compound & space group & case & functional & remark & result & measured \\
\hline
Al3PAs2 & #156 & (0001) biaxial strain, ε = +1.2% & PBEsol & - & lattice strain perpendicular to the (0001) planes -0.642 % & - \\
2H-WSSe & P63mc & +1% biaxial strain in the (0001) plane & GW (G₀W₀@LDA) & - & theoretical Eg 1.40 eV & WSSe (P3m1): optical gap = 1.89 eV (film, 1 layer, 4 K, reflectance contrast and photoluminescence) \\
V3S4 & P63/m & +0.8% uniaxial strain along [11-20] & WC & - & V/N 16.2 Å3/atom & unstrained V3S4 (P63/m): volume = 16.91 Å³/atom (170 K, diffraction) \\
Bi2Te3 & - & sheet & PBE & - & CBM depth below vacuum 4.52 eV & - \\
SnSiO4 & #150 & - & rigid-ion Morse (force field) & without LO-TO splitting & ω_max(Γ) 1046 1/cm & - \\
2H-silver cobaltite & - & (0001) biaxial strain, ε = +0.75% & HSE06 & doubtful: the step to a band edge, which was taken from another method's bands, may not hold here & theoretical Eg 2.62 eV & - \\
InGaPAs & #115 & ε_biax = -3.6% in the (110) plane, all other strains zero & PBEsol & - & strain energy 33.11 meV atom⁻¹; average in-plane stress (σxx + σyy)/2 (tensile > 0) -6.543 GPa & - \\
In3GaSe3S & - & 2D sheet, ε_biax = -2.4% in plane & revPBE+D3(BJ) & - & reciprocal of the direction-averaged inverse hole effective mass 0.288 m_0 & - \\
AlGa2Sb3 & #156 & - & HSE06@PBE & - & theoretical direct band gap 0.832 eV & - \\
Al3PAsSb & P3m1 & on the lattice of Ga3PAsSb & PBEsol & - & incompressibility 72 GPa & - \\
Sr3SnZr2O9 & Cmmm & at 12 GPa & r²SCAN & - & lattice parameter a 5.702 Å; b lattice parameter 17.11 Å; lattice constant c 4.048 Å; ρ 5.955 g/cm³; average nearest-neighbor distance 2.172 Å; average first-shell bond length around the Sr site 2.833 Å & - \\
CsInCl2 & #63 & - & PBE & - & E_f -1.38 eV/atom & - \\
ferroelectric LiNbO3 & R3c & +1.6% uniaxial strain along [11-20] & PBE & - & strain energy 1.247 meV atom⁻¹; uniaxial stress (tension positive) 2.310 GPa & - \\
Ge3S5Se & #156 & - & PBE+D3(BJ) & - & isotropic shear modulus μ (Hill approximation) 23.19 GPa; polycrystalline Young's modulus (Hill) 58.27 GPa; C11 136.5 GPa; C12 48.10 GPa; C13 13.44 GPa; C33 32.88 GPa & - \\
YAlN2 & #156 & - & RPBE & - & electron effective mass m* 0.32 m_0 & - \\
CdI2-type platinum(IV) selenide & - & - & PBE+D3(BJ) & - & V/N 19.8 Å3/atom & volume = 20.18 Å³/atom (diffraction) \\